Calculated properties

Task: estimate the r²SCAN+rVV10 result for BaCuAsSe3 (space group #11).
Answer: density 5.72 g/cm³

Q: What does r2SCAN meta-GGA give for SrCa2Mg2 (space group #127)?
A: The states at the Fermi level is 0.86 per eV per atom.

Task: estimate the HSE06 hybrid DFT result for Sr2TeSe5 (space group P21212).
Answer: theoretical least direct gap 0.57 eV, theoretical band gap with spin-orbit coupling 0.29 eV and theoretical least direct gap with spin-orbit coupling 0.51 eV

Q: What does r²SCAN shifted to the HSE06 gap give for CsSb2O4(PO4) (space group C2/m)?
A: The onset of direct absorption at 1 per μm is 4.89 eV, the theoretical onset above band gap is 0.75 eV, the onset of direct absorption at 10 per μm is 5.59 eV, the direct absorption at 589 nm is 0.00 per μm and the efficiency of an ideal solar cell 0.5 μm thick by direct absorption is 0.0 %.

Task: estimate the r2SCAN meta-GGA result for eta-carbide-type Ti4Cu2O.
Answer: magnetisation 0.28 T and spin polarisation at Fermi level -23 %

Task: estimate the r2SCAN meta-GGA result for FeRhSi (space group P4/nmm).
Answer: mean interband ε2 from 800 to 2500 nm 31

Q: What does r2SCAN meta-GGA give for Ba2Ag3Zn4Ga (space group #115)?
A: The width of hyperbolic range is 0.00 eV and the mean interband ε2 from 800 to 2500 nm is 47.

Task: estimate the HSE06 hybrid DFT result for SrCuF5 (space group #15).
Answer: theoretical least direct gap 3.54 eV

Q: What does r2SCAN meta-GGA give for CsTl2ScF6 (space group #14)?
A: The mean Bader basin volume (Cs) is 35.6 Å³, the mean Bader basin volume (Tl) is 30.9 Å³, the mean Bader basin volume (Sc) is 8.1 Å³ and the mean Bader basin volume (F) is 16.5 Å³.

Task: estimate the r²SCAN+rVV10 result for Cs2ReI4Cl2 (space group #12).
Answer: mean Bader basin volume (Cs) 37.8 Å³, mean Bader basin volume (Re) 16.0 Å³, mean Bader basin volume (I) 46.0 Å³ and mean Bader basin volume (Cl) 32.4 Å³

Q: What does r2SCAN meta-GGA give for Na2Rh2GeSe6 (space group #12)?
A: The electrons per atom (filled shells, Rh 4d) is 7.9, the band centre from the valence band top (filled shells, Rh 4d) is -2.16 eV, the electrons per atom (filled shells, Ge 4s) is 1.4, the band centre from the valence band top (filled shells, Ge 4s) is -8.38 eV, the electrons per atom (filled shells, Ge 4p) is 2.2 and the electrons per atom (filled shells, Se 4p) is 4.5.

Task: estimate the r2SCAN meta-GGA result for Sr2Pd5Au12 (space group R-3m).
Answer: unscreened plasma energy of free electrons 4.26 eV, least unscreened plasma energy over polarisations 3.85 eV, plasmonic quality −ε1/ε2 at 633 nm 0.20, sunlight absorbed by an opaque piece 40 %, daylight through a 10 nm film 29 % and width of hyperbolic range 0.00 eV

Task: estimate the r2SCAN meta-GGA result for Zr3TcZn2 (space group #123).
Answer: theoretical band gap 0.00 eV

Q: What does r2SCAN meta-GGA give for Fe5Pt3 (space group #65)?
A: The plasma frequency is 5.75 eV, the rms Fermi velocity is 5.72 ×10⁵ m/s, the resistivity times mean free path is 11.1 ×10⁻¹⁶ Ω m², the lowest plasma frequency is 5.62 eV, the highest plasma frequency is 5.98 eV and the resistivity times mean free path along best axis is 10.3 ×10⁻¹⁶ Ω m².

Task: estimate the r2SCAN meta-GGA result for Pu2Rh3Al (space group #166).
Answer: mean Bader basin volume (Pu) 19.2 Å³, mean Bader basin volume (Rh) 20.4 Å³ and mean Bader basin volume (Al) 6.8 Å³

Q: What does r2SCAN meta-GGA give for Cr2Pd9Te (space group #123)?
A: The states at Fermi level with spin-orbit coupling is 1.14 per eV per atom.

Task: estimate the r2SCAN meta-GGA result for PbPdSi(P2O7)2 (space group #11).
Answer: energy above hull 0.0 meV/atom, cohesive energy 5.29 eV/atom, density 4.56 g/cm³ and formation energy with spin-orbit coupling -2.183 eV/atom

Q: What does r2SCAN meta-GGA give for PdP2O7 (space group #14)?
A: The hole mass (along [101]) is 1.8 m_e, the hole mass (along b) is 3.4 m_e and the hole mass (at 16° from [10−1]) is 4.1 m_e.

Q: What does r²SCAN shifted to the HSE06 gap + SOC give for CsBiCdTe3 (space group #63)?
A: The refractive index at 589 nm (along a) is 4.21, the refractive index at 589 nm (along b) is 3.67 and the refractive index at 589 nm (along c) is 3.05.

Task: estimate the r2SCAN meta-GGA result for MgZrIrIn (space group #216).
Answer: energy above hull 28 meV/atom, cohesive energy 4.81 eV/atom, density 9.78 g/cm³ and formation energy with spin-orbit coupling -0.575 eV/atom

Task: estimate the r2SCAN meta-GGA result for Fe4CoNi (space group #12).
Answer: quadrupole coupling size (Ni) 7.16 MHz and highest NQR line (Ni) 3.62 MHz

Task: estimate the r²SCAN+rVV10 result for C20H16Cl2N2O4Zn2 (space group #2).
Answer: mean Bader charge (N) -1.37 e, mean Bader charge (H) 0.09 e, mean Bader charge (Zn) 1.29 e, mean Bader charge (C) 0.26 e, mean Bader charge (O) -1.26 e and mean Bader charge (Cl) -0.69 e

Task: estimate the r2SCAN meta-GGA result for VCrAlC (space group #164).
Answer: field gradient Vzz (V) 0.93 ×10²¹ V/m², field gradient's asymmetry (V) 0.16, quadrupole coupling size (V) 1.17 MHz, highest NQR line (V) 0.250 MHz, field gradient Vzz (Cr) -0.61 ×10²¹ V/m² and field gradient's asymmetry (Cr) 0.44

Task: estimate the r2SCAN meta-GGA result for Ba3Pt2 (space group P-3m1).
Answer: reflectance (450 nm) 39 %, reflectance (550 nm) 29 %, reflectance (633 nm) 23 % and reflectance (650 nm) 26 %

Q: What does r²SCAN+U give for CsKNpCl6 (space group P-31c)?
A: The magnetisation is 0.11 T.

Q: What does r2SCAN meta-GGA give for BaAuIn4 (space group Cmcm)?
A: The mean Bader basin volume (Ba) is 27.2 Å³, the mean Bader basin volume (Au) is 27.1 Å³ and the mean Bader basin volume (In) is 26.8 Å³.

Experiment gives CrP4 (C2/c) a bulk modulus of 132.3 GPa (powder, X-ray diffraction in a diamond anvil cell).
Task: estimate the r2SCAN meta-GGA result for CrP4 (space group C2/m).
Answer: shear modulus 78.6 GPa, Young's modulus 187 GPa, Poisson ratio 0.19, density 3.61 g/cm³, hydrostatic bulk modulus 95.0 GPa and universal anisotropy index 1.5

Task: estimate the r2SCAN meta-GGA result for BaMg8Ag4 (space group #139).
Answer: formation energy -0.14 eV per atom

Q: What does r2SCAN meta-GGA give for La3Y4Ag (space group #123)?
A: The colour CIELAB (L*) is 80, the colour CIELAB (a*) is 2, the colour CIELAB (b*) is 0.00 and the colour CIELAB (C*) is 2.

Task: estimate the r2SCAN meta-GGA result for Hf3TaRu2 (space group P4/mmm).
Answer: plasma frequency 4.79 eV, rms Fermi velocity 4.92 ×10⁵ m/s, resistivity times mean free path 11.2 ×10⁻¹⁶ Ω m², lowest plasma frequency 3.59 eV, highest plasma frequency 5.29 eV and resistivity times mean free path along best axis 9.17 ×10⁻¹⁶ Ω m²

Q: What does r2SCAN meta-GGA give for CsRb3Bi2O5 (space group #8)?
A: The formation energy is -1.44 eV per atom.

Q: What does r2SCAN meta-GGA give for Ta2Fe3Sn (space group P63/mmc)?
A: The absorption of a small sphere in water (400 to 700 nm) is 14 μm²/μm³ and the absorption of a small sphere in water (700 to 1350 nm) is 4.6 μm²/μm³.